Q: What does HSE06 give for Pb₄Zr₃TiO₁₂ (space group P1, No. 1)?
A: The volume per atom is 14 A^3/atom.

Task: estimate the r2SCAN result for AgZn4 (space group Immm).
Answer: volume per atom 15 A^3/atom

Q: What does r2SCAN+rVV10 give for Ti₃TaN (space group Pm3̄m, No. 221)?
A: The volume per atom is 14 A^3/atom.

Q: What does r2SCAN give for RhSn₂ (space group Fm3̄m, No. 225)?
A: The volume per atom is 21 A^3/atom.
When RhSn2 (I4/mcm) is measured, the volume is 19.25 Å³/atom (diffraction).

Q: What does HSE06 give for CsSnI₃ (space group Pnma, No. 62)?
A: The volume per atom is 46 A^3/atom.
In the lab, it shows a volume of 43.59 Å³/atom (300 K, diffraction).

Task: estimate the r2SCAN+rVV10 result for AgSbBr₄ (space group C2/c, No. 15).
Answer: volume per atom 30 A^3/atom

Task: estimate the r2SCAN+rVV10 result for CsSn2Br5 (space group I4/mcm).
Answer: volume per atom 34 A^3/atom
In experiments on it, the volume is 34.36 Å³/atom (diffraction).

Task: estimate the r2SCAN+rVV10 result for K₂P₃ (space group Fmmm, No. 69).
Answer: volume per atom 28 A^3/atom

Task: estimate the r2SCAN result for BaMo(AsO₄)₂ (space group C2/m, No. 12).
Answer: volume per atom 15 A^3/atom

Task: estimate the r2SCAN result for Y30Zr6PN35 (space group Cm) (no spin).
Answer: volume per atom 14 A^3/atom

Task: estimate the r2SCAN+rVV10 result for Li₄Rh₈SbTe₃ (space group Pm3̄m, No. 221).
Answer: volume per atom 15 A^3/atom

Task: estimate the r2SCAN+rVV10 result for CaIn₂Se₄ (space group Cccm, No. 66).
Answer: volume per atom 27 A^3/atom

Q: What does r2SCAN+rVV10 give for Bi₂MoO₆ (space group C2/m, No. 12)?
A: The volume per atom is 14 A^3/atom.
In the lab, Bi2MoO6 (Pca21) shows a volume of 13.62 Å³/atom (diffraction).

Task: estimate the r2SCAN+rVV10 result for Sb₄As₃Te (space group Pm, No. 6).
Answer: volume per atom 27 A^3/atom

Q: What does r2SCAN+rVV10 give for In7IrAs8S32 (space group I-4)?
A: The volume per atom is 25 A^3/atom.

Q: What does HSEsol give for CsAuSnSe₃ (space group C2/m, No. 12)?
A: The volume per atom is 34 A^3/atom.

Q: What does r2SCAN give for HoCuGe (space group P6₃mc, No. 186)?
A: The volume per atom is 18 A^3/atom.

Task: estimate the r2SCAN result for Tb3AuO6 (space group P-1).
Answer: volume per atom 14 A^3/atom

Task: estimate the r2SCAN result for ZrGe₂ (space group Fddd, No. 70).
Answer: volume per atom 18 A^3/atom
When ZrGe2 (Cmcm) is measured, the volume is 17.78 Å³/atom (diffraction).

Q: What does r2SCAN give for Ni7GeAs2 (space group Pnma)?
A: The volume per atom is 12 A^3/atom.

Q: What does r2SCAN+rVV10 give for ordered Rb₀.₅K₀.₅Te (space group P6̄2m, No. 189)?
A: The volume per atom is 44 A^3/atom.

Q: What does r2SCAN give for Li4GaTiSi2O8(PO4) (space group Cc)?
A: The volume per atom is 11 A^3/atom.

Q: What does r2SCAN give for Ho₅Sb₃ (space group P6₃/mcm, No. 193)?
A: The volume per atom is 27 A^3/atom.

Q: What does r2SCAN give for Sc₁₂Fe₁₂B₄₈F (space group P2/m, No. 10) (no spin)?
A: The volume per atom is 9 A^3/atom.